Formula & Space group & Functional & Volume per atom [Å³/atom] & measured \\
\hline
delafossite CuFeO2 & R-3m & HSE06 & 11 & volume = 11.41 Å³/atom (diffraction) \\
C15 CaNi$_{2}$ & Fd$\bar{3}$m & OFR2 & 15 & - \\
Hf$_{5}$Zn$_{3}$ & P4/mmm & r2SCAN+rVV10 & 19 & - \\
LaOS & Cmce & r2SCAN+rVV10 & 19 & volume = 19.43 Å³/atom (diffraction) \\